DFT results

Compound, Space group, Theory, Calculated band gap [eV], measured
orthorhombic In(SH)S, Pmn2_1, DD-RSH-CAM with spin-orbit coupling, 3.01, -
orthorhombic LiAlSe2 (lithium aluminum selenide), Pna2_1, HSE06, 4.22, "band gap 3.6 eV (powder, optical band gap)"
trigonal MgIn2S4 (magnesium indium sulfide), P-3m1, HSE06, 2.03, -
cubic Fe-Rh compound FeRh3, Pm-3m, r2SCAN, 0.00, -
tetragonal PtTiO4 (platinum titanium oxide), I4_1md, PBEsol, 0.63, -
AuScS2, R-3m, r2SCAN, 1.41, -
monoclinic BiSbF6, Pm, HSE06, 5.89, -
KIBrCl, C2/m, HSE06, 2.70, -
monoclinic Na2BeI4 (sodium beryllium iodide), P2_1, HSE06, 4.57, -
cubic Nb-W-Mo-Re compound NbWMoRe, F-43m, rev-vdW-DF2, 0.00, -
Ag2Cd5In4Se12, P21, HSE06, 1.45, -
hexagonal BaTaS3 (barium tantalum sulfide), P6_3/mmc, vdW-DF3-opt2, 0.00, -
triclinic CsAu(IO3)4, P1, PBEsol, 2.21, CsAu(IO3)4 (C2): band gap 2.6 eV
orthorhombic Ca2NiIrN2 (calcium nickel iridium nitride), Pmmm, r2SCAN, 0.00, -
trigonal K2Pb2Si2O7, P-3m1, HSE06, 4.27, -
MgGeO3, R3c, HSE06, 4.72, "MgGeO3 (Pbca): optical gap 5.68 eV (polycrystal, 295 K, diffuse reflectance)"